compound & symmetry & case & theory & volume [Å³ per atom] & measured \\
\hline
ZrGe3O8 & C222 & +0.5% biaxial strain in the (001) plane & rigid-ion Morse (force field) & 11.3 & - \\
orthorhombic ordered Ta$_{0.5}$Nb$_{0.5}$O$_{2}$ & No. 65 & under 10 GPa & MACE-MPA-0 (machine-learned potential) & 11.7 & - \\
L12 MnNi$_{3}$ & No. 221 & under uniaxial strain of +2% in the [111] direction & DFT-PBE & 11.5 & unstrained MnNi3 (Pm-3m): volume 11.60 Å³/atom (diffraction) \\
Ge2HfTiO6 & Fm-3m & - & DFT-r2SCAN & 12.4 & - \\
rhombohedral antimony & No. 166 & under uniaxial strain of -0.75% in the [1$\bar{1}$00] direction & DFT-PBE & 31.7 & unstrained Sb (R-3m): volume 30.20 Å³/atom (diffraction) \\
monoclinic Pd$_{3}$Ni$_{5}$ & No. 6 & +2.4% (001) biaxial strain & SevenNet-0 (machine-learned potential) & 13.1 & - \\
CaPtCdSn & Amm2 & - & DFT-PBEsol & 21.9 & - \\
orthorhombic SiC (silicon carbide) & No. 44 & -1.5% (001) biaxial strain & GFN1-xTB (tight binding) & 11.5 & unstrained SiC (24-layer polytype, R3m): volume 10.37 Å³/atom (diffraction) \\